Simulation summary

[r²SCAN] Pt4HgZn3 [P4/nmm]: density = 16.01 g/cm³, energy above competing phases = 53 meV/atom, cohesive energy = 3.88 eV/atom, states at Fermi level = 0.27 per eV per atom
[HSE06 with spin-orbit coupling where it matters, averaged at 300 K] Tl6Ge2O7 [P-3]: mean hole mass in HSE06 = 1.14 mₑ
[r2SCAN+rVV10] ordered In0.25Ga0.75S [Pnma]: volume = 22.5 Å³/atom
[r²SCAN] TaInCl3 [R-3]: shear modulus = 7 GPa, Young's modulus = 19 GPa
[r²SCAN] MnMgB24C4 [Imm2]: shear modulus = 220 GPa, Young's modulus = 503 GPa
[r2SCAN+U] Ti3Mn2GeO12 [Cmmm]: density = 4.84 g/cm³, energy above competing phases = 14 meV/atom
[r²SCAN] TiCeN2 [R-3m]: bulk modulus = 210 GPa
[r2SCAN+D4] Bi3Po2Te2 [R-3m]: volume = 35.5 Å³/atom
[HSE06] Al2O3 [R3m]: calculated least direct gap = 6.07 eV, density = 3.76 g/cm³, energy above competing phases = 107 meV/atom [expt.: Al2O3 (R-3c): band gap 9.0 eV; Al2O3 (phase not stated): density 3.97 g/cm³ (298 K, fiber)]
[the Bethe-Salpeter equation for an X-ray absorption spectrum (on r2SCAN's bands)] Bi2OF4 [P21/m]: cross-section at the first peak of the O K edge by the Bethe-Salpeter equation = 2.28 Mb
[r2SCAN+U] (1 0 0) nickel metavanadate surface [C2/c]: surface energy = 0.60 J/m2
[r²SCAN] GaAlF6 [R-3], (01-12) surface: ionization potential = 10.00 eV
[r2SCAN+U] Ni3Ba4O9 [P321]: density = 6.35 g/cm³, energy above competing phases = -6 meV/atom
[r²SCAN] SnCuPd2 [P4/mmm]: ratio of the second-greatest to the greatest of the three principal plasma energies = 0.72, share of sunlight that a flat surface absorbs = 36 %, transmittance of daylight through a film 10 nm thick = 28 %, plasmonic quality −ε1/ε2 at 633 nm = 0.36, reflectance at 633 nm = 61 %, contrast of the reflectance between polarisations at 633 nm = 12 points
[r2SCAN+rVV10] SnH2F2 [Im-3m]: quadrupole splitting of ¹¹⁹Sn = 5.11 mm/s
[r2SCAN+U] iron oxyfluoride [Pmn21]: shear modulus = 62 GPa, Young's modulus = 165 GPa